Computed values

formula, space group, case, method, remark, result, experiment
ordered ZnS₀.₂₅Se₀.₃₇₅Te₀.₃₇₅, Pm, "biaxially strained by -4.5% in the (001) plane, cell otherwise fixed", DFT-PBEsol, doubtful: the gap is so narrow that the bands may be inverted, hole effective mass (harmonic mean over directions) 0.211 m₀, -
AlInO₃, R3c, +4.5% biaxial strain parallel to (0001), PBE+D3, -, electron band mass 0.23 m₀, -
Al₃YLa₂O₉, Cmmm, -, DFT-PBE, -, calculated E_gap 3.30 eV, -
Fe3Se4, C2/m, -, DFT-PBEsol, -, net magnetization 0.42 μB per atom, "saturation moment per atom 0.1671 μB (powder, experimental value quoted from Tewari 2020)"
Sn₃N₄, I-43d, -, DFT-PBEsol, -, C44 65.27 GPa, -
Nb₂CSi, R-3m, -, DFT-PBE, -, mean density of states in a window of roughly ±0.2 eV centred on E_F 0.673 states/eV per atom; average electron speed at the Fermi level 4.846 10⁵ m/s, -
zinc-blende ZnSe, F-43m, -3% biaxial strain parallel to (001), DFT-PBE, -, calculated lowest direct bandgap 1.151 eV, "unstrained ZnSe (F-43m): band gap 2.58 eV (298 K, direct)"
Li2PtO2, Immm, -, DFT-PBEsol, -, G_Hill 46.18 GPa; modulus of elasticity (Hill average) 119.9 GPa; Hill-averaged Poisson ratio 0.298; longitudinal sound speed in the polycrystalline material 4.561 km s⁻¹; transverse wave speed c_T in a polycrystalline solid 2.447 km s⁻¹, -
zinc-blende GaN, F-43m, -, DFT-r2SCAN, -, mean atomic volume 11.4 Å3/atom, GaN (P63mc): volume 11.52 Å³/atom (diffraction)
Mg2CdSnO4, Pm, -, rev-vdW-DF2, -, lattice parameter a 3.498 Å; b-axis length 4.037 Å; lattice parameter c 7.400 Å; volumetric mass density 5.519 g/cm³; mean nearest-neighbour distance 2.100 Å; lattice angle β of the conventional cell 98.31 degrees, -
NbSiC₂, P3m1, uniaxial strain ∥ [1-100]: -0.75%, DFT-PBEsol, -, mean transverse normal strain 0.182 %, -
PbS₂, I4/mcm, -, SCAN, -, calculated E_gap 0.24 eV, -
LiBSe2, P3m1, +3% biaxial strain in the (0001) plane, r2SCAN0, -, calculated lowest direct bandgap 1.427 eV, -
AuYNa₂I₆, Fm-3m, -, DFT-PBE, -, E_form -0.99 eV atom⁻¹, -
GaBi₂SbTe₆, -, sheet, DFT-PBEsol, -, calculated lowest direct bandgap 0.624 eV, -
Al3Ni, Pm-3m, -, DFT-PBE, -, mean density of states in a window of roughly ±0.2 eV centred on E_F 0.488 states/eV per atom; average electron speed at the Fermi level 6.923 10⁵ m/s; G_Hill 35.94 GPa; modulus of elasticity (Hill average) 97.38 GPa; C11 187.7 GPa; C12 73.83 GPa, Al3Ni (Pnma): Young's modulus 143 GPa
Fe₄N, Pm-3m, -, PW91, -, net magnetization 1.63 μB per atom, saturation moment per atom 1.78 μB
Ni₆FeMn, P4/mmm, -, SevenNet-0 (machine-learned potential), -, C44 73.45 GPa, -
MnCd₂SeTe₂, Imm2, -2% biaxial strain parallel to (001), MACE-MPA-0 (machine-learned potential), -, mean atomic volume 32.5 Å3/atom, -
ordered In₀.₂₅Al₀.₇₅N, P3m1, at the lattice parameters of InGa₃N₄, DFT-PBEsol, -, min. optical phonon freq. at Γ (imag. as negative) 96.76 cm⁻¹, -
Ta₂O₅, Pmmn, at 6 GPa, DFT-PBE, -, ε_∞ (isotropic average) 5.377; directionally averaged long-wavelength refractive index 2.319, "Ta2O5 (phase not stated) at ambient pressure: electronic permittivity 4.84 (refractive index squared), refractive index 2.24 (single crystal, at 514.5 nm)"
AgNaCl₂, P3m1, -, MACE-MPA-0 (machine-learned potential), without LO-TO splitting, highest optical phonon frequency at Γ 211 cm⁻¹, -
Al₂Mn₆Dy₃, I-42m, -, DFT-PBE, -, mean atomic volume 17.8 Å3/atom, -
SnZn₃MgO₆, R3m, uniaxial strain ∥ [1-100]: -0.5%, SevenNet-l3i5 (machine-learned potential), -, energy difference ΔE with respect to the unstrained lattice 0.112 meV/atom; σ_uniaxial (tensile > 0) -0.581 GPa, -